First-principles data

Compound, Symmetry, System, Method, Remark, Result, experiment
KNaMnO3, Cmcm, -, r2SCAN, -, net magnetic moment μ 0.0 μB per atom, -
Ba₂ZrPbO₆, No. 123, biaxially strained by +2.4% in the (001) plane, SevenNet-l3i5 (machine-learned potential), without LO-TO splitting, highest Γ-point phonon frequency 665 cm⁻¹, -
Zr₂AsN₂, No. 139, P = 2 GPa, PBEsol, without LO-TO splitting, highest Γ-point phonon frequency 721 cm⁻¹, -
WCrB8, C2/m, +2.4% biaxial strain in the (001) plane, PBE, -, maximum first-shell bond length around boron 2.337 Å; strain perpendicular to the (001) plane -0.969 %, -
TaAl, Cmmm, -, r2SCAN, -, heat of formation -0.3 eV atom⁻¹, "TaAl (phase not stated): formation enthalpy = -19.2 kcal/mol, or -0.416 eV/atom (298 K)"
strontium gallate (SrGa₂O₄), No. 9, -, LDA, -, CBM effective mass 0.35 m_0, -
AgInV₂O₆, No. 123, P = 4 GPa, PBEsol, doubtful, largest on-site spin moment 0.268 Bohr magnetons, -
GaAlO₃, No. 148, -, RPBE, -, computed minimum vertical band gap 3.712 eV, "GaAlO3 (alloy, R-3c): band gap = 6.45 eV (film, XPS energy-loss onset)"
ordered Hf₀.₂₅Zr₀.₇₅S₂, No. 115, -, r2SCAN, -, CBM effective mass 0.24 m_0, -
CsCl-type ruthenium monosilicide, No. 221, uniaxial [001] strain of -1.5%, PBEsol, doubtful, "near-Fermi-level density of states (DOS, window half-width ≈ 0.2 eV) 0.123 states/eV per atom", -
SrFe₂ZrO₆, No. 44, biaxially strained by -0.5% in the (001) plane, rigid-ion Morse (force field), -, energy difference ΔE with respect to the unstrained lattice 0.478 meV/atom; mean biaxial stress (tension positive) -1.327 GPa, -
NbReP, No. 62, -, SevenNet-l3i5 (machine-learned potential), -, heat of formation -0.6 eV atom⁻¹, -
ordered NaTa₀.₅Nb₀.₅O₃, No. 123, "-4.5% biaxial strain in (001), no Poisson relaxation", PBE0@PBE, -, computed minimum vertical band gap 4.837 eV, -
Ti2PtAl5, P2, -, PBE, -, volume 16 Å³/atom, -
As₅P₃O₁₂, No. 1, -, LDA, -, CBM effective mass 1.01 m_0, -
α-ThSi2-type LaSi2, I41/amd, -, MACE-MPA-0 (machine-learned potential), -, volume 21 Å³/atom, -
Hg₂AsBr, No. 156, -, PET-MAD-S 1.6 (machine-learned potential), -, elastic stiffness constant C44 3.75 GPa; ν (Hill average) 0.391; polycrystalline longitudinal sound velocity 2.408 km/s; polycrystalline shear wave velocity 1.017 km/s; θD from elastic constants 107.9 K, -
Rh₃Cu, No. 47, -, WC, -, computed band gap 0.0 eV, -
HFeO₂, No. 31, -, PBE, -, net magnetic moment μ 0.2 μB per atom, -
CuPt-ordered In₀.₅Ga₀.₅P, -, "-3.6% biaxial strain in (10-10), no Poisson relaxation", PBE, without LO-TO splitting, highest Γ-point phonon frequency 377 cm⁻¹, "unstrained In0.5Ga0.5P (alloy, F-43m): highest zone-centre phonon = 372 cm⁻¹ (infrared transmission)"
NiPtAl₅, No. 160, -, EAM (force field), doubtful: it relaxed to a cell whose proportions differ from the given one's by over 8%, B0 91 GPa, -
LuRh₃C, No. 221, -, PBEsol, -, volume 14 Å³/atom, -
gadolinium stannate (Gd₂Sn₂O₇), No. 227, -, PBE, -, net magnetic moment μ 1.3 μB per atom, -
CsCl-type AgZn, -, -, PET-OMAD-S (machine-learned potential), -, volume 15 Å³/atom, volume = 15.72 Å³/atom (diffraction)